First-principles data

According to r2SCAN+D3(BJ), ZrW2O8 in P-3m1 (remark: doubtful: it relaxed to a cell whose proportions differ from the given one's by over 8%) has a cell volume per atom of 15.9 Å³/atom. When ZrW2O8 (P213) is measured, the volume is 17.44 Å³/atom (diffraction). At the MACE-MPA-0 (machine-learned potential) level, La2Zn6SiGe in Amm2 shows a cell volume per atom of 19.6 Å³/atom. At the MACE-MPA-0 (machine-learned potential) level, PdRhRu12 in P2/m shows a cell volume per atom of 14.1 Å³/atom. At the EAM (force field) level, W6Mo in I4/mmm shows a cell volume per atom of 15.9 Å³/atom. At the N12 level, MgHgTe2 in I-42d, No. 122 shows a cell volume per atom of 34.2 Å³/atom. At the r2SCAN level, Be3ZnTeS3 in R3m, No. 160 shows a cell volume per atom of 17.6 Å³/atom. According to r2SCAN, Cd3HgS3Se in Cm, No. 8 has a cell volume per atom of 26.4 Å³/atom. At the SevenNet-l3i5 (machine-learned potential) level, Hf2ZrN in Cmmm shows a cell volume per atom of 17.8 Å³/atom. According to PET-OMat-S (machine-learned potential), SrNiSi2 in R3m, No. 160 has a cell volume per atom of 19.5 Å³/atom. At the PET-OMAD-S+D3(BJ) (machine-learned potential) level, CdSn2I6 in C2/m, No. 12 shows a cell volume per atom of 35.3 Å³/atom. According to PBEsol, Ti2NbMo5 in I4/mmm has a cell volume per atom of 15.5 Å³/atom. At the PBEsol level, Ag3AuO4 in P-1 (remark: doubtful: it relaxed to a cell whose proportions differ from the given one's by over 8%) shows a cell volume per atom of 14.7 Å³/atom. According to MACE-MPA-0 (machine-learned potential), PdPtSi2 in Pmn21 has a cell volume per atom of 15.0 Å³/atom. At the MS1 level, CdZn2S3 in Cmc21, No. 36 shows a cell volume per atom of 21.6 Å³/atom. At the r2SCAN level, HfTiNbSi6 in Imm2, No. 44 shows a cell volume per atom of 14.9 Å³/atom. At the PET-OMat-S (machine-learned potential) level, PdAuBi4 in P21/c, No. 14 shows a cell volume per atom of 27.7 Å³/atom. At the PET-MAD-S 1.6 (machine-learned potential) level, AlSb in F-43m, No. 216 shows a cell volume per atom of 29.6 Å³/atom. Measurements on it find a volume of 28.86 Å³/atom (diffraction). At the r2SCAN level, Lu2MoO6 in I-42m, No. 121 shows a cell volume per atom of 13.5 Å³/atom. According to Stillinger-Weber (force field), HgZnS2 in Pna21, No. 33 has a cell volume per atom of 22.3 Å³/atom. At the BEEF-vdW level, Co2AlGa3 in Pn-3m, No. 224 shows a cell volume per atom of 15.3 Å³/atom. At the r2SCAN level, SrIrO4 in C2/c, No. 15 shows a cell volume per atom of 14.9 Å³/atom. According to r2SCAN+D3(BJ), IrNi3Se8 in P-3m1, No. 164 has a cell volume per atom of 18.5 Å³/atom. According to PBEsol, Ga3PAs2 in Cc, No. 9 has a cell volume per atom of 21.8 Å³/atom. At the HSE06 level, Ta6RhSb in P-4m2 shows a cell volume per atom of 17.6 Å³/atom.